DFT results

NbSeTe (P-6m2, #187) / PBE+D3(BJ) / volume: 23.2 Å³ per atom
Lu2TaNbO8 (Immm, #71), +2.4% [001] uniaxial strain / PET-OMAD-S (machine-learned potential) / volume: 13.2 Å³ per atom
Ga7Sb4As3 (R3m, #160) / DFT (LDA) / volume: 25.7 Å³ per atom
MgYAuPb (F-43m, #216), (001) biaxial strain, ε = -1% / DFT (PBE) / volume: 23.5 Å³ per atom
LiBiGe2O6 (P4/mmm), at 9 GPa / PET-OMat-S (machine-learned potential) / volume: 10.4 Å³ per atom
InSbTe3 (Cm, #8) / PBE+D3(BJ) / volume: 30.8 Å³ per atom
H3TeCCl3 (P21/c, #14), +2% [010] uniaxial strain / PET-MAD-S 1.6+D3(BJ) (machine-learned potential) / volume: 18.9 Å³ per atom [lab value: unstrained H3TeCCl3 (P21/c): volume 18.84 Å³/atom (diffraction)]
orthorhombic tridymite (SiO2) (C2221, #20), (001) biaxial strain, ε = +1% / BKS (force field) / volume: 15.1 Å³ per atom [lab value: unstrained SiO2 (C2221): volume 15.08 Å³/atom (diffraction)]
TlGaSSe (R3m, #160) / DFT (PBEsol) / volume: 22.1 Å³ per atom
zircon (ZrSiO4), -1.5% [110] uniaxial strain / DFT (r2SCAN) / volume: 10.9 Å³ per atom [lab value: unstrained ZrSiO4 (I41/amd): volume 10.88 Å³/atom (diffraction)]
Mo3VS2Te6 (Pmm2, #25), (010) biaxial strain, ε = -1.5% / DFT (LDA) / volume: 22.4 Å³ per atom
hexagonal ZnTe (P63mc, #186) / DFT (PBEsol) / volume: 28.0 Å³ per atom [lab value: volume 27.59 Å³/atom (diffraction)]
Ti2HfCN2 (P-3m1, #164) / PET-OMat-S (machine-learned potential) / volume: 10.6 Å³ per atom
BaCu3Ga4 (P4/mmm, #123), (001) biaxial strain, ε = +1% / DFT (PBE) / volume: 19.6 Å³ per atom
YLuTa2O8 (C2), -1.2% biaxial strain in the (001) plane / DFT (PBE) / volume: 12.2 Å³ per atom
MnFe2Ni3 (P2/m, #10), (001) biaxial strain, ε = -1.5% / SevenNet-l3i5 (machine-learned potential) / volume: 11.1 Å³ per atom
ZrNb2TaSi8 (C222, #21), (001) biaxial strain, ε = +1.2% / DFT (PBE) / volume: 15.4 Å³ per atom
NiSi2 (I4/mmm, #139) / DFT (LDA) / volume: 12.1 Å³ per atom [lab value: NiSi2 (Fm-3m): volume 13.17 Å³/atom (diffraction)]
hexagonal Gd2O3, (0001) biaxial strain, ε = -0.5% / rigid-ion Morse (force field) / volume: 14.8 Å³ per atom [lab value: unstrained Gd2O3 (Ia-3): volume 15.80 Å³/atom (293 K, diffraction)]
HfTi2SiO8 (Pm, #6) / DFT (PBEsol) / volume: 10.2 Å³ per atom
Nb2O5 (Pbam, #55), (001) biaxial strain, ε = +1.5% / DFT (PBE) / volume: 18.5 Å³ per atom [lab value: unstrained Nb2O5 (C2/c): volume 11.91 Å³/atom (diffraction)]
LiBSe2 (P3m1, #156), (0001) biaxial strain, ε = -1.5% / DFT (LDA) / volume: 16.8 Å³ per atom
TiSi5N8 (R-3m, #166) / DFT (PBE) / volume: 8.9 Å³ per atom
BaSrSi4 (P-3m1, #164) / DFT (PBEsol) / volume: 23.6 Å³ per atom
Si7Ge (Cm, #8) / DFT (PBEsol) / volume: 20.3 Å³ per atom
L10 FePd (P4/mmm, #123) / DFT (LDA) / volume: 12.7 Å³ per atom
Zn3SSeTe (P3m1) / Stillinger-Weber (force field) / volume: 23.9 Å³ per atom
rock-salt ScN / DFT (LDA) / volume: 10.9 Å³ per atom [lab value: volume 10.94 Å³/atom (diffraction)]
RuIr (P-6m2, #187) / DFT (PBE) / volume: 14.1 Å³ per atom
LiBiCl6 (R-3, #148) / AM05 / volume: 24.5 Å³ per atom
Ga2Al2B3As7 (I-4m2, #119), external pressure of 5 GPa / PET-OMat-S (machine-learned potential) / volume: 18.2 Å³ per atom
zinc-blende GaN / GFN1-xTB (tight binding) / volume: 12.9 Å³ per atom [lab value: GaN (P63mc): volume 11.52 Å³/atom (diffraction)]